With r2SCAN+D3(BJ), we obtain for monoclinic CuYS<sub>2</sub> [P2/m] a mean atomic volume of 20.0 Å3/atom. In the lab, CuYS2 (Pnma) shows a volume of 21.06 Å³/atom (diffraction). With AM05, we obtain for tetragonal GaIn<sub>2</sub>Zr<sub>3</sub> [P4/mmm] a mean atomic volume of 20.1 Å3/atom. Calculations on CdZnTe2 [R3m] with DFT (PBEsol) yield a mean atomic volume of 31.0 Å3/atom. With PET-MAD-S 1.6 (machine-learned potential), we obtain for Hf2MoPd [P4/mmm] a mean atomic volume of 18.2 Å3/atom. Calculations on SrTiP2O8 [P-3] with SevenNet-l3i5 (machine-learned potential) yield a mean atomic volume of 13.2 Å3/atom. In the lab, SrTiP2O8 (C2/c) shows a volume of 12.90 Å³/atom (293 K, diffraction). Calculations on cubic PbSnCa<sub>6</sub>NF [F-43m] with revTPSS yield a mean atomic volume of 23.8 Å3/atom. Calculations on ilmenite-type NiMnO<sub>3</sub> with MS1 yield a mean atomic volume of 9.4 Å3/atom. With DFT (r2SCAN), we obtain for monoclinic YLaRbKTe<sub>4</sub> [P2/m] a mean atomic volume of 38.7 Å3/atom. Calculations on monoclinic ZnCu<sub>2</sub>SiSTe<sub>3</sub> [Cm] with DFT (r2SCAN) yield a mean atomic volume of 24.2 Å3/atom. With hybrid DFT (HSE06), we obtain for hexagonal Li<sub>2</sub>Sr<sub>2</sub>PBi [P-6m2] a mean atomic volume of 25.7 Å3/atom. With DFT (LDA), we obtain for orthorhombic NbAlO<sub>4</sub> [Cmmm] a mean atomic volume of 10.1 Å3/atom. Calculations on orthorhombic Al<sub>3</sub>Mg [Fmmm] with HSE12 yield a mean atomic volume of 17.6 Å3/atom. Calculations on rhombohedral NiB<sub>4</sub> [R-3m] (-1% biaxial strain parallel to (0001)) with hybrid DFT (HSE06) yield a mean atomic volume of 7.1 Å3/atom. Calculations on tetragonal SnHgCuAgS<sub>4</sub> [I-4] with PET-OMat-S (machine-learned potential) yield a mean atomic volume of 23.5 Å3/atom. With DFT (PBEsol), we obtain for trigonal YKS<sub>2</sub> [P-3m1] a mean atomic volume of 25.5 Å3/atom. In experiments on YKS2 (R-3m), the volume is 25.54 Å³/atom (293 K, diffraction). With WC, we obtain for orthorhombic ordered CsNa<sub>0.5</sub>Li<sub>0.5</sub>Te<sub>0.25</sub>Se<sub>0.75</sub> [Fmm2] (at a pressure of 1.5 GPa) a mean atomic volume of 30.4 Å3/atom. Calculations on cubic PdZnSc<sub>2</sub> [Fm-3m] with DFT (r2SCAN) yield a mean atomic volume of 18.2 Å3/atom. Calculations on monoclinic In<sub>2</sub>Ba<sub>3</sub>As<sub>3</sub>P [C2] (at a pressure of 3 GPa) with hybrid DFT (HSE06) yield a mean atomic volume of 29.9 Å3/atom. With PBEsol+D3, we obtain for orthorhombic CdP<sub>2</sub> [Pna2<sub>1</sub>] (under uniaxial strain of -0.5% in the [010] direction) a mean atomic volume of 22.1 Å3/atom. Experiment gives unstrained CdP2 (Pna21) a volume of 23.07 Å³/atom (diffraction). Calculations on monoclinic Sr<sub>5</sub>BaS<sub>2</sub>Se<sub>4</sub> [C2/m] with r2SCAN+D3(BJ)+SOC yield a mean atomic volume of 30.2 Å3/atom. With vdW-DF3-opt1, we obtain for tetragonal AlCu<sub>2</sub>BSe<sub>4</sub> [I-4] (under uniaxial strain of -1.5% in the [001] direction) a mean atomic volume of 19.0 Å3/atom. With Tersoff (force field), we obtain for ZnO [F-43m] (-1.2% uniaxial strain along [001]) a mean atomic volume of 11.8 Å3/atom. As measured, unstrained ZnO (P63mc) has a volume of 11.80 Å³/atom (diffraction). Calculations on tetragonal Al<sub>3</sub>Cu<sub>2</sub>Ru [P4/mmm] with AM05 yield a mean atomic volume of 13.0 Å3/atom. With r2SCAN+rVV10, we obtain for orthorhombic FeRuZrSi [Imm2] a mean atomic volume of 13.8 Å3/atom.